AgAl in R-3m, #166 by DFT (PBEsol) → atomic volume 16.2 Å^3/atom
GeSi2O6 in C222, #21 by AM05 → me* 0.56 mₑ
SiSSe in P3m1, #156 by optB88-vdW → Hill-averaged shear modulus GH 27.79 GPa, E_Hill 68.65 GPa, elastic stiffness constant C11 166.8 GPa, elastic stiffness constant C12 41.45 GPa, elastic stiffness constant C13 10.72 GPa
Eu2STe in P4/mmm, +2% uniaxial strain along [001] by DFT (PBE) → average Fermi velocity 1.264 10⁵ m/s, maximum spin magnetic moment on a single atom 6.608 μB, strain energy 3.153 meV per atom, σ_uniaxial (tensile > 0) 1.862 GPa
PbLaScO4 in I4mm, #107 by DFT (PBE) → me* 0.48 mₑ
scandium aluminate in R3c, #161, (0001) plane strained biaxially by -1.6% by rigid-ion Morse (force field) → atomic volume 9.8 Å^3/atom; vs lab value: unstrained ScAlO3 (Pnma): volume = 9.30 Å³/atom (diffraction)
Bi5Sb3 in R3m, #160 by r2SCAN+rVV10 → bulk modulus B 38 GPa
Co2Ag in I4/mmm, #139 by MACE-MPA-0 (machine-learned potential) → atomic volume 13.4 Å^3/atom
TaNbAl6 in P4/mmm, #123 by PET-OMat-S (machine-learned potential) → formation enthalpy -0.37 eV/atom
Sr2ZrHfO6 in P4/mbm by DFT-LDA (remark: doubtful: it includes the strain energy of another functional's geometry) → total energy with respect to the I4/m-ordered phase -0.022 meV per atom
MoFeP in Pnma, #62 by DFT (PBE) → formation enthalpy -0.61 eV/atom
Ti3IrSi4 in Pm, #6, ε_[100] = -1.5%, uniaxial by DFT-LDA → mean density of states in a window of roughly ±0.2 eV centred on EF 0.584 states/eV per atom, strain energy 2.473 meV per atom, σ_uniaxial (tensile > 0) -3.669 GPa
WSiO4 in F-43m by DFT (PBEsol) → atomic volume 22.2 Å^3/atom
CsNaMgSe2 in P-4m2 by DFT (PBEsol) → me* 0.23 mₑ
A15 Mo3Os in Pm-3n, #223 by DFT (PBE) → mean density of states in a window of roughly ±0.2 eV centred on EF 1.012 states/eV per atom
HfWTi2O8 in Pmmm, #47 by DFT (PBEsol) (remark: doubtful) → magnetization M 0.07 Bohr magnetons per atom
ilmenite-type magnesium metastannate, (0001) plane strained biaxially by -1.5% by WC → me* 0.28 mₑ
K2Ni3Si5O14 in P-1 by PBE+U → atomic volume 12.1 Å^3/atom
SnZnTe2 in Cm, #8 by r2SCAN meta-GGA → mean density of states in a window of roughly ±0.2 eV centred on EF 0.213 states/eV per atom, average Fermi velocity 7.663 10⁵ m/s
Hf2Ni2GeSi3 in Pm, #6 by SevenNet-l3i5 (machine-learned potential) (remark: doubtful: it relaxed to a cell whose proportions differ from the given one's by over 8%; without LO-TO splitting) → highest phonon wavenumber at q = 0 (without LO–TO splitting) 375 cm⁻¹
CrNiAs2Se6 in C2, #5 by DFT-LDA → mean density of states in a window of roughly ±0.2 eV centred on EF 0.282 states/eV per atom, spin polarization around the Fermi energy -13.56 %, maximum spin magnetic moment on a single atom 2.177 μB
Sc2O3 in R3m, at 4 GPa by LAK (remark: doubtful: it includes the strain energy of another functional's geometry) → ΔH relative to R-3c 125.9 meV per atom
ferroelectric lithium tantalate by r2SCAN+SOC → atomic volume 10.5 Å^3/atom; vs lab value: volume = 10.56 Å³/atom (diffraction)
moschelite (mercurous iodide) in I4/mmm, #139 by DFT-LDA → computed electronic band gap 1.30 eV; vs lab value: band gap = 2.37 eV (at 300 K, by optical absorption, on a single crystal)
Ru5Ni3Ge4 in Pmm2, #25, using the Co5Ni3Ge4 cell parameters by vdW-DF → computed electronic band gap 0.00 eV
FeVN2Cl2 in P-6m2, #187, +2% strain along the [1-100] axis, no transverse cell relaxation by rev-vdW-DF2 → computed electronic band gap 0.00 eV
lanthanum arsenide in P63/mmc, #194, starting from the wurtzite structure by PBEsol+SOC (remark: doubtful: the gap is so narrow that the bands may be crossed or inverted) → computed Eg (direct) 0.241 eV
Ti2VSnSe8 in P-3m1 by DFT (PBE) → mean density of states in a window of roughly ±0.4 eV centred on EF 0.411 states/eV per atom, spin polarization around the Fermi energy 35.10 %, maximum spin magnetic moment on a single atom 1.633 μB
KAgBrI in R3m, #160 by DFT-LDA → atomic volume 29.3 Å^3/atom
Sr2RuTaO6 in P4/mmm, +2.25% uniaxial strain along [110] by DFT-LDA → computed electronic band gap 0.00 eV
Mn2VNbO6 in R3, #146 by DFT (PBEsol) (remark: not the ground state) → atomic volume 10.8 Å^3/atom
MgZn3O4 in P3m1, #156, (0001) plane strained biaxially by +2.4% by DFT (PBE) (remark: doubtful) → total (electronic + ionic) dielectric constant 9.8